r²SCAN predicts that the (11-20) Cu2Al3 surface (P-3m1, No. 164) has a surface energy of 1.1 J/m².
Meep, on r²SCAN predicts that LaCd9Al2 (I4_1/amd, No. 141) has a wire-grid extinction ratio at 365 nm of 28.7 dB and a wire-grid transmittance at 365 nm of 77 %.
r²SCAN gives the (2 0 1) Sc2HfSe4 surface (Cmmm, No. 65) a surface energy of 0.5 J/m².
r²SCAN predicts that Ti6Pb2O (P-3m1, No. 164) (remark: the magnetic order is undecided) has a largest atomic moment of 0.38 μB, a magnetisation of 0.00 T, a size of the spin polarisation at Fermi level of 0.00 % and a lead of parallel spins over the best other order of -3 meV per magnetic atom.
r²SCAN+rVV10 gives Sr4Nb5O15 (C2/m, No. 12) a width of the clear window above the lowest plasmon of 2.50 eV, a width of the hyperbolic range of photon energy of 0.00 eV, a chroma C* of 50, a lightness L* of 22, a redness a* of 48 and a yellowness b* of -11.
r²SCAN+U predicts that the (0 0 1) InMoO3 surface (P-1, No. 2) has a surface energy of 0.7 J/m².
r²SCAN gives MgAg5Au4 (P-1) a bulk modulus of 115 GPa.
r²SCAN predicts that Y2ScN3 (P-3m1) has a lattice thermal conductivity in its best direction at 300 K by the Boltzmann equation in r2SCAN of 12.13 W/(m K), a mean lattice thermal conductivity with one isotope of each element at 300 K by the Boltzmann equation in r2SCAN of 11.85 W/(m K), a share of the heat-carrying phonons' scattering that is by four-phonon collisions at 300 K by the Boltzmann equation in r2SCAN of 8.9 %, a free path beyond which half of the heat is carried at 300 K by the Boltzmann equation in r2SCAN of 20.1 nm, a lattice thermal conductivity along a at 300 K by the Boltzmann equation in r2SCAN of 12.13 W/(m K) and a lattice thermal conductivity along b at 300 K by the Boltzmann equation in r2SCAN of 12.13 W/(m K).
HSE06, without spin-orbit coupling predicts that Ca5PN5 (Pbcm, No. 57) (wavelength: 280, thickness: 2000, diameter: 50, bias: 3, gap: HSE06, bands: semilocal) has a computed band gap in the photodiode of 2.94 eV.
r²SCAN gives the (0 0 1) ZnGaAlO4 surface (Imma, No. 74) a surface energy of 1.4 J/m².
r²SCAN gives Si3P4 (I-42m, No. 121) a volume of 19 Å³ per atom.
r²SCAN, with a core hole predicts that kesterite-type Cu2MgSnSe4 (element: Cu) has a mean Cu 2p3/2 binding energy with a core hole of 932.11 eV and a range of the Cu 2p3/2 binding energies over the sites of 0.01 eV.
r²SCAN gives Ti4NbIn3 (I4/mmm, No. 139) a spin polarisation of the current, negative for the minority spin of 0.00 %, a lowest plasma frequency of any direction of 1.48 eV, a highest plasma frequency of any direction of 2.15 eV, a resistivity times mean free path of 31.3 10⁻¹⁶ Ω m², a resistivity times mean free path, along the best axis of 26.1 10⁻¹⁶ Ω m² and a resistivity times mean free path, along the worst axis of 51.8 10⁻¹⁶ Ω m².
As measured, HgS (P3221) has a volume of 23.55 Å³/atom (diffraction). HSE06+D3 gives α-HgS a volume of 23 Å³ per atom.
G0W0@r²SCAN gives InHf3N2 (P6_3/mmc, No. 194) a lifetime of electrons at 2 eV by G0W0 of 8.9 fs, an inelastic mean free path of electrons at 2 eV by G0W0 of 4.4 nm, an inelastic mean free path of electrons at 5 eV by G0W0 of 0.7 nm, a lifetime of holes at 2 eV by G0W0 of 4.6 fs and an inelastic mean free path of holes at 2 eV by G0W0 of 2.2 nm.
r²SCAN with independent particles and HSE06's gap, at 589 nm gives β-K2SO4-type Ba2SiO4 (gap: HSE06, wavelength: 589, thickness: 500) a refractive index at 589 nm, if that lies below the direct gap of 1.818 and a birefringence at 589 nm, if that lies below the direct gap of 0.024.
In experiments on Al2SiO5 (P-1), the density is 3.67 g/cm³ (kyanite, 293 K). r²SCAN gives kyanite (Al2SiO5) a density of 3.67 g/cm³, an energy above competing phases of -6 meV/atom and a cohesive energy of 6.46 eV/atom.
G0W0@r²SCAN (with r²SCAN's spin-orbit coupling added) predicts that YInS3 (P2_1/m, No. 11) has a computed least direct gap by G0W0 with spin-orbit coupling of 3.55 eV and a computed excess of the least direct gap over the band gap by G0W0 with spin-orbit coupling of 0.04 eV.
vdW-DF-cx gives Hf2CuAl3 (R-3m, No. 166) a volume of 16 Å³ per atom.
HSE predicts that ordered Sn0.25Ge0.25Si0.5 (I-42d, No. 122) has a lattice thermal conductivity in its best direction at 300 K by the Boltzmann equation in HSE06 of 59.10 W/(m K).
AMSET in r²SCAN predicts that calcite-type LuBO3 (temperature: 300, carriers: electrons, doping: 19) has a mobility of electrons at 300 K by AMSET of 32 cm²/(V s), a Seebeck coefficient with 10¹⁹ electrons per cm³ at 300 K by AMSET of -172 μV/K and a peak power factor with electrons at 300 K by AMSET of 3.1 μW/(cm K²).
r²SCAN predicts that ZnTiNb2O8 (P2) has a volume of 11 Å³ per atom.
When Os2Si3 (Pbcn) is measured, the volume is 13.74 Å³/atom (diffraction). r²SCAN gives Os2Si3 (Pbcn, No. 60) a volume of 14 Å³ per atom.
r²SCAN predicts that Y2Ni2Sn (Immm, No. 71) has a formation energy of -0.6 eV per atom.